Calculated properties

We ran DFT-r2SCAN on FScSe3Zn2 (P-6m2) (4 GPa) and found that its unit cell dimension a is 3.720 Å, its c-axis lattice parameter is 9.877 Å, its density is 6.055 g/cc, its mean nearest-neighbour distance is 2.475 Å, its d_min(Se–first shell) is 2.599 Å and its longest Se bond length in the first coordination shell is 2.905 Å.

We ran DFT-PBEsol on rock-salt indium(III) nitride (remark: without LO-TO splitting) and found that its top zone-centre optical mode is 277 cm^-1. Experimentally, InN (F-43m) has a highest zone-centre phonon of 457 cm⁻¹ (film, Raman scattering).

When Pb2SSe (Amm2) is calculated with DFT (LDA) (remark: doubtful), the conduction-band effective mass is 0.17 m₀.

When Hg2SSe (P63mc) is calculated with SevenNet-l3i5 (machine-learned potential), the ΔEf is -0.2 eV per atom.